DFT results

zinc-blende aluminum arsenide (F-43m), under biaxial strain of -1% in the (111) plane; MACE-MPA-0+D3(BJ) (machine-learned potential); volume per atom: 22.5 Å³ per atom; vs experiment: unstrained AlAs (F-43m): volume 22.67 Å³/atom (diffraction)